{"compound": "yttrium niobate", "space_group": "#65", "system": "at a pressure of 7.5 GPa", "lab value": "YNbO4 (C2/c) at ambient pressure: volume = 12.36 Å³/atom (diffraction)", "method": "PBE", "atomic volume [Å3/atom]": 13}